First-principles data

Crystal & Symmetry & Case & experiment & Functional & Remark & Energy of formation [eV per atom] \\
\hline
Ca2Mg2OF6 & Pmmn & - & - & LDA & - & -3.69 \\
3R-MoSSe & - & two-dimensional crystal, 1L nanosheet & - & PBE+D3(BJ) & - & -0.74 \\
ordered AlSe₀.₅S₀.₅ & #160 & - & - & PET-OMat-S (machine-learned potential) & doubtful: it includes the strain energy of another functional's geometry & -0.77 \\
Cu₂Se₂Tl & #139 & - & formation enthalpy = -118.6 kJ/mol (298 K, EMF of cells with a Cu+ solid electrolyte) & PBE & doubtful: it includes the strain energy of another functional's geometry & -0.16 \\